Computed values

| formula | symmetry | case | functional | remark | result | expt. |
|---|---|---|---|---|---|---|
| SiGe | Pm | -3% uniaxial strain along [001], other dimensions held | r²SCAN | - | calculated band-gap energy 0.31 eV | Si0.5Ge0.5 (alloy, amorphous): optical gap 1.43 eV (film, hydrogenated a-Si,Ge:H, about 50 at.% Ge, magnetron sputtered, Tauc plot) |
| TiCoPtAl | Pmmm | - | MACE-MPA-0 (machine-learned potential) | without LO-TO splitting | highest-frequency Γ mode without LO–TO splitting 340 1/cm | - |
| ordered Mg0.5Zn0.5Se | P3m1, trigonal | - | MACE-MPA-0 (machine-learned potential) | - | V/N 25.5 Å3/atom | - |
| marcasite-type OsSb2 | - | - | PET-OMat-S (machine-learned potential) | without LO-TO splitting | highest-frequency Γ mode without LO–TO splitting 226 1/cm | - |
| MgPbSe2 | R3m, rhombohedral | - | LDA | - | electron effective mass m* 0.46 m0 | - |
| PbSnZr2O6 | P4/mmm, tetragonal | - | revTPSS | doubtful | electron effective mass m* 0.25 m0 | - |
| Ca3SSe2 | P-6m2, hexagonal | - | LDA | - | calculated band-gap energy 1.81 eV | - |
| HfZrSi2O8 | I-4m2, tetragonal | ε_biax = -1.5% in the (001) plane | PET-OMAD-S (machine-learned potential) | - | V/N 10.6 Å3/atom | - |
| Ba2FeNbO6 | P4/mmm, tetragonal | ε_biax = +1.5% in the (001) plane | CHGNet 0.3.0 (machine-learned potential) | - | energy difference ΔE with respect to the unstrained lattice 4.837 meV/atom; half-trace of the in-plane stress tensor (compression negative) 3.628 GPa | - |
| In2GaAl3P2N4 | P1, triclinic | ε_biax = +2.4% in the (001) plane | PBE | - | calculated minimum direct band gap 1.086 eV | - |
| zinc-blende CuCl | F-43m | -2% uniaxial strain along [001] | HSE06 | - | calculated minimum direct band gap 2.425 eV | unstrained CuCl (F-43m): band gap 3.39 eV (2 K) |
| ordered SnS0.5Se1.5 | P-3m1, trigonal | P = 0.5 GPa | r²SCAN+D3(BJ) | - | ΔV/V -1.780 % | - |